ZnTa2O6 (P42/mnm)
functional: PBEsol
static k value: 40.1
observed: ZnTa2O6 (Pbcn): static permittivity 38 (ceramic, at microwave frequency)

MgGeN2 (R3m), +2% biaxial strain in the (10-10) plane
functional: r2SCAN
strain energy: 8.176 meV per atom
mean in-plane stress (negative in compression): 5.512 GPa

La2Cr2O3S2 (I4/mmm)
functional: PET-OMat-S (machine-learned potential)
remark: not the ground state; without LO-TO splitting
highest Γ-point phonon frequency: 512 cm-1

Bi4Sb2Se3 (P-3m1)
functional: TASK
m_e*: 0.12 mₑ

Na2InBiIBr5 (P1)
functional: PBEsol
static k value: 14.4

Y3SiC (Pm-3m)
functional: SevenNet-l3i5 (machine-learned potential)
ΔH_f: -0.52 eV per atom

Co4PtNi (P6/mmm), external pressure of 6 GPa
functional: r2SCAN
dilatation ΔV/V: -2.596 %

LiAsF6 (Fm-3m)
functional: WC
theoretical electronic band gap: 5.63 eV

BeO (P63/m), external pressure of 4.5 GPa
functional: SG4
theoretical electronic band gap: 6.70 eV
observed: BeO (P63mc) at ambient pressure: band gap 10.6 eV

MgCu2GeTe4 (I-42m), at 4 GPa
functional: LDA
volume: 25.5 Å3/atom

RbYIn2F6 (R3)
functional: SevenNet-0 (machine-learned potential)
Hill shear modulus: 6.72 GPa
VRH Young's modulus: 16.79 GPa
second-order elastic constant C11: 29.37 GPa
second-order elastic constant C12: 14.71 GPa
second-order elastic constant C13: 7.89 GPa
second-order elastic constant C33: 8.10 GPa

tetragonal SiS2
functional: HSE06
theoretical minimum direct band gap: 4.350 eV

CuRh2Al (Fm-3m)
functional: LAK
ΔH_f: -0.57 eV per atom

Sc2SbTe (R3m)
functional: HISS
theoretical electronic band gap: 0.00 eV

Pt2Mo-type MoNi2
functional: vdW-DF-cx
theoretical electronic band gap: 0.00 eV

Ta2VN3 (P-62c)
functional: r2SCAN-L
DOS within ~0.4 eV of E_F: 0.245 states/eV per atom

Cu2ZrTe3 (C2/m), external pressure of 6 GPa
functional: HSEsol
theoretical electronic band gap: 0.00 eV

Y4MgAg (P4/mmm)
functional: r2SCAN+SOC
volume: 28.5 Å3/atom

Al3As2Sb (P31m)
functional: TASK
m_e*: 0.18 mₑ

Ba3Ca4O7 (Immm)
functional: optB88-vdW
remark: doubtful: it includes the strain energy of another functional's geometry
ΔH_f: -3.08 eV per atom

Mo2Pd5Ir (Amm2)
functional: LDA (VWN)
DOS within ~0.2 eV of E_F: 0.801 states/eV per atom

LiBeP (P-6m2)
functional: PBEsol
volume: 14.4 Å3/atom
observed: LiBeP (P4/nmm): volume 13.15 Å³/atom (diffraction)

RbLiZrF6 (P312)
functional: SCAN+rVV10
remark: doubtful
hole eff. mass (directional harmonic avg.): 5.436 mₑ

Mg6SeTe5 (R3)
functional: r2SCAN
static k value: 7.3